Simulation summary

CeIrGe3 (I4mm) by HSE06 -> DOS within ~0.2 eV of E_F 0.219 states/eV per atom, spin polarization near the Fermi level -3.15 %, largest single-site spin moment (m_max) 0.988 μB; vs experiment: ordered moment = 0.62 μB (for Ce, 1.5 K, powder neutron diffraction)
SrHfSb2 (R-3m) by revTPSS -> DOS within ~0.2 eV of E_F 0.224 states/eV per atom, average electron speed at the Fermi level 5.956 10⁵ m/s
CoPtAg2Al4 (P4mm) by PBEsol -> DOS within ~0.2 eV of E_F 0.319 states/eV per atom, spin polarization near the Fermi level -1.68 %, largest single-site spin moment (m_max) 0.611 μB
SrNbAsO2 (P4/mmm) by LAK -> DOS within ~0.2 eV of E_F 0.054 states/eV per atom
ordered TiCuGe0.5Si0.5Sb (P-4m2), lattice fixed to that of Zr2Cu2GeSiSb2 by r²SCAN-L -> DOS within ~0.2 eV of E_F 0.330 states/eV per atom
NbCo4Al3 (P4/mmm) by LDA+SOC -> DOS within ~0.2 eV of E_F 0.424 states/eV per atom
L12 Fe3Pt (Pm-3m), spins up-up-down by r2SCAN -> DOS within ~0.2 eV of E_F 1.198 states/eV per atom, average electron speed at the Fermi level 2.208 10⁵ m/s, spin polarization near the Fermi level 31.82 %, largest single-site spin moment (m_max) 2.930 μB, energy relative to the FM-initialized state 293.5 meV per Fe atom; vs experiment: Fe3Pt (Pm-3m): ordered moment = 2.7 μB (for Fe)
VPt2S6 (P-3m1) by rev-vdW-DF2 -> DOS within ~0.2 eV of E_F 0.290 states/eV per atom, spin polarization near the Fermi level 71.31 %, largest single-site spin moment (m_max) 1.211 μB, MAE per atom (> 0 for easy axis) 0.013 meV atom⁻¹, magneto-crystalline anisotropy energy (MAE) per volume (positive values favour an easy axis) 0.111 MJ/m³, element-resolved orbital moment for the most magnetic element -0.024 μB
Ti3STe5 (P3m1) by HSE06+D3(BJ) -> DOS within ~0.2 eV of E_F 0.215 states/eV per atom
Ti3MoCo2Si3 (Amm2), biaxial ε_∥ = -2%, (001) plane by HSEsol+SOC -> DOS within ~0.2 eV of E_F 0.368 states/eV per atom
YB2C (Pmma), lattice fixed to that of UB2C by HSE06 -> DOS within ~0.2 eV of E_F 0.186 states/eV per atom
PtNi6Cu (P4/mmm) by OFR2 -> DOS within ~0.2 eV of E_F 1.210 states/eV per atom, spin polarization near the Fermi level -66.90 %, largest single-site spin moment (m_max) 0.625 μB